DFT results

BaTiO3 (Amm2) by rigid-ion Morse (force field) (remark: doubtful) → V/N 13 A^3/atom; vs experiment: volume = 12.87 Å³/atom (diffraction)
Sn3Ge5 (Pm) by vdW-DF-cx → density of states within about 0.4 eV of the Fermi energy 0.086 states/eV per atom
Zn4S3Se (R-3m), at 1.5 GPa by WC → density of states within about 0.2 eV of the Fermi energy 0.124 states/eV per atom
Janus SnSSe (P3m1), +2.4% uniaxial strain along [11-20] by PET-MAD-S 1.6+D3(BJ) (machine-learned potential) → elastic strain energy 4.058 meV atom⁻¹, uniaxial stress σ (positive in tension) 2.151 GPa
AuInCr4Te8 (F-43m) by MACE-MPA-0 (machine-learned potential) → softest optical mode frequency at q = 0 (negative if unstable) 52.22 cm⁻¹
B3 ZnO by LDA (VWN) → calculated energy band gap 0.6 eV; vs experiment: band gap = 3.27 eV (zinc blende)
RuCo2PtSi8 (R3m) by WC (remark: doubtful: it includes the strain energy of another functional's geometry) → ΔHf -0.5 eV atom⁻¹
CdHgTe2 (P3m1) by Stillinger-Weber (force field) → V/N 34 A^3/atom
SnPb4Ge5 (I-4m2) by PBEsol → density of states within about 0.2 eV of the Fermi energy 0.166 states/eV per atom
SnPtS4 (P2/m), -2.25% biaxial strain in the (001) plane by MACE-MPA-0+D3(BJ) (machine-learned potential) → V/N 20 A^3/atom
HfGeO4 (Cmmm) by LDA → static dielectric constant κ 19
InAlN2 (P3m1) by GW (G0W0 from LDA) → calculated min. direct gap 1.905 eV; vs experiment: Al0.5In0.5N (alloy, wurtzite, P63mc): optical gap = 2.56 eV (film, sputtered on sapphire, degenerate n-type 10^20-10^21 cm-3, Burstein-Moss shifted)
diamond cubic Si (Fd-3m) by SCAN → calculated energy band gap 0.8 eV; vs experiment: band gap = 1.1 eV (diamond structure, 0 K)
TiSiO4 (F-43m) by rigid-ion Morse (force field) → softest optical mode frequency at q = 0 (negative if unstable) 80.56 cm⁻¹
ScInN2 (R-3m), -1% biaxial strain in the (10-10) plane by PBE → elastic strain energy 3.100 meV atom⁻¹, average in-plane stress (tensile positive) -3.917 GPa
cadmoselite (CdSe) by PBEsol → V/N 28 A^3/atom; vs experiment: volume = 28.05 Å³/atom (diffraction)